* Ga6AsP2Sb3 (space group P31m): LDA (remark: doubtful: it includes the strain energy of another functional's geometry) enthalpy of formation -0.17 eV per atom
* hexagonal lanthana(0001), 12.4 Å film: vdW-DF2 E_vac − E_CBM 2.00 eV; vs experiment: La2O3 (P-3m1): electron affinity = 1.9 eV
* Cd2SeS(100) (space group Pmn2_1), 8.6 Å film: PBE surface energy σ 0.29 J m-2
* TaNbTe8(100) (space group P422), 19.4 Å film: LDA (remark: doubtful: it includes the strain energy of another functional's geometry) surface energy σ 0.22 J m-2
* Ba2PbTi3O9 (space group P3m1): PBE electron band mass 1.95 m0
* zinc-blende InAs (space group F-43m), neutral As vacancy, 32-atom cell: PBEsol average displacement of first-nearest-neighbor atoms away from the defect site -0.311 Å, largest host-atom relaxation distance 0.311 Å
* HfZrZn, (110)-oriented film, about 9 Å thick, with Ag for the outermost Zn: LDA calculated bandgap 0.00 eV
* AgCl, (001) film, about 11 Å thick, with Cu for the outermost Ag: r2SCAN E_vac − E_CBM 4.50 eV
* SnSiC2 (space group P3m1), neutral vacancy on the Sn sublattice (site 1 of 3), 36-atom cell: PBEsol average displacement of first-nearest-neighbor atoms away from the defect site -0.004 Å, largest host-atom relaxation distance 0.142 Å
* Ru2Pt2NiAl5(110) (space group P4mm), 8.7 Å film: PBEsol vacuum work function 4.73 eV
* α-V2O5 (space group Pmmn), sheet, 2 layers: HSE06 calculated bandgap 3.38 eV; vs experiment: bulk V2O5 (Pmmn): band gap = 2.2 eV
* w-boron nitride(10-10), 8.8 Å film: r2SCAN surface energy σ 2.13 J m-2
* RhPb2 (space group I4/mcm), neutral vacancy on the Rh sublattice, 24-atom cell: PBE mean density of states in a window of roughly ±0.4 eV centred on E_F 0.601 states/eV per atom
* Ti4Pt4Si3Ge (space group P-43m): PBEsol electron band mass 0.54 m0
* TaNbAl6 (space group C2/m), Sn substituting for Al (next to 8 Al, 3 Nb and 1 Ta), 1 in 18: PBEsol substitution energy 0.98 eV
* Sr2MgB2O6 (space group C2/m): PET-MAD-S 1.6 (machine-learned potential) volume 11.3 Å³/atom; vs experiment: volume = 11.35 Å³/atom (113 K, diffraction)
* D022 titanium trialuminide: PBEsol unit-cell parameter a 3.818 Å, c 8.547 Å, ρ 3.434 g/cm³, average nearest-neighbour interatomic distance 2.700 Å, closest atom–atom distance 2.700 Å; vs experiment: a = 3.85, c = 8.6 Å (TiAl3 type (DO22)), density = 3.4 g/cm³
* ZrSn3O8 (space group Immm), neutral vacancy on the O sublattice (site 3 of 3), 24-atom cell, from the pure elements: LDA ΔE_f 4.57 eV
* Si4GeC3 (space group P-43m), neutral antisite Si on the Ge sublattice, 32-atom cell, from the pure elements: PET-OMAD-S (machine-learned potential) ΔE_f -0.27 eV
* GaAl2PAs2 (space group P3m1), neutral vacancy on the Ga sublattice, 24-atom cell, from the pure elements: PBE+D3(BJ) (remark: doubtful: it includes the strain energy of another functional's geometry) ΔE_f 3.49 eV
* MgMn4O8 (space group R-3m), neutral antisite Mg on the Mn sublattice (site 2 of 2), 26-atom cell: vdW-DF-C09 (remark: doubtful) mean density of states in a window of roughly ±0.4 eV centred on E_F 0.227 states/eV per atom, spin polarization around the Fermi energy -97.29 %
* CeB6 (space group Pm-3m): PBEsol unit-cell parameter a 4.090 Å, ρ 4.974 g/cm³, average nearest-neighbour interatomic distance 1.820 Å, closest atom–atom distance 1.623 Å; vs experiment: a = 4.14 Å (CaB6 type (D21)), density = 4.7538 g/cm³ (CaB6 type, single crystal, slightly off-stoichiometric, mean Ce0.99B6 or CeB5.84)
* MgVPO6 (space group Cm): r2SCAN hole effective mass m_h* harmonically averaged over directions 5.970 m0
* Ge2BiSb3Te8 (space group Pm), sheet, 1 layer: HSE06@PBE (remark: doubtful) IP 5.32 eV
* TaNb2C3 (space group P-3m1): PET-OMat-S (machine-learned potential) Voigt–Reuss–Hill shear modulus 165.3 GPa, polycrystalline Young's modulus (Hill) 417.7 GPa, single-crystal elastic constant C11 502.6 GPa, single-crystal elastic constant C12 171.6 GPa, single-crystal elastic constant C13 207.2 GPa, single-crystal elastic constant C33 468.7 GPa
* ZrSiC2(10-10) (space group P6_3mc), 14.2 Å film: LDA IP 3.52 eV
* lutetium tantalate(001) (space group P2/c), 7.9 Å film: PBE+rVV10L IP 6.33 eV
* LaBiAl2O6 (space group R32), Ti at the Bi position, 1 in 4: MACE-MPA-0 (machine-learned potential) substitution energy -2.21 eV
* silver(I) carbonate (space group P6_3/mmc): PBE calculated bandgap 0.62 eV; vs experiment: Ag2CO3 (monoclinic, P21/m): band gap = 2.5 eV
* CoNiGeSi (space group Pmn21), (010) surface, 15.8 Å film: PBE vacuum work function 4.68 eV
* CaGe (space group Cmcm), (001) surface, 3.9 Å film: r2SCAN calculated bandgap 0.00 eV
* Bi2Sb2S3Te3, neutral vacancy on the Te sublattice (site 1 of 3) in a sheet, 20-atom cell: HSE06@PBE (remark: doubtful) E_vac − E_CBM 5.20 eV